Compound & Space group & System & Method & Remark & Result & experiment \\
\hline
2H-TaS2 & P63/mmc & - & PBE+D3(BJ) & - & lattice parameter a 3.301 Å; unit-cell parameter c 12.02 Å; mass density 7.176 g/cm3; avg. NN distance r_NN 2.469 Å; average interlayer distance d 6.008 Å & a = 3.316, c = 12.07 Å, density 6.86 g/cm³ (hexagonal) \\
ordered AgIn0.5Ga0.5Se2(100) & I-4 & film thickness 15.0 Å & PET-OMat-S+D3(BJ) (machine-learned potential) & - & surface energy σ 0.72 J m⁻² & - \\
layered hexagonal aluminum nitride(10-10) & - & film thickness 11.5 Å & DFT (PBE) & - & avg. NN distance r_NN 1.897 Å; height difference between the highest and lowest nuclei in the film 9.618 Å; minimum atomic pair distance r_min 1.871 Å & - \\
β-Sn & I41/amd & - & DFT (LDA) & - & V/N 26.0 Å3/atom & volume 27.05 Å³/atom (diffraction) \\
fcc nickel & - & - & DFT (PBE) & - & lattice parameter a 3.517 Å; mass density 8.959 g/cm3; avg. NN distance r_NN 2.487 Å; mean separation ⟨d⟩ between nickel and its 12 closest neighbors 2.487 Å & a = 3.524 Å (fcc), density 8.9 g/cm³ (fcc, 298 K) \\
Ga6As2PSb3 & P31m & - & PET-OMat-S (machine-learned potential) & - & B_0 51 GPa & - \\
Bi2Sb6SeS5Te6 & Pm & - & DFT (LDA) & - & formation energy from the elements -0.21 eV atom⁻¹ & - \\
Bi2Sb2Se3Te3 & Cm & (010) surface, 8.4 Å film & r2SCAN+D3(BJ) & doubtful: it includes the strain energy of another functional's geometry & surface energy σ 0.36 J m⁻² & - \\
Mg6SiGe2 & Immm & - & MACE-MPA-0+D3(BJ) (machine-learned potential) & - & modulus of rigidity (Hill average) 36.84 GPa; VRH Young's modulus 91.35 GPa; polycrystalline Poisson's ratio ν (Hill average) 0.240; longitudinal sound velocity v_l (polycrystalline) 6.142 km s⁻¹; polycrystalline shear wave velocity 3.594 km s⁻¹; θ_D^el 432.5 K & - \\
iron(001) & Fm-3m & film thickness 8.5 Å & DFT (PBEsol) & doubtful & DOS near E_F (about ±0.2 eV) 2.219 states/eV per atom & - \\
tungsten disulfide & P63/mmc & sheet, N = 3 layers & DFT (LDA) & - & ionisation energy 5.37 eV & WS2 (R3m): ionisation energy 5.74 eV (film, 1 layer) \\
2H beta-gallium selenide & - & sheet, N = 3 layers & r2SCAN+D3(BJ) & - & hole eff. mass (directional harmonic avg.) 2.712 m₀ & - \\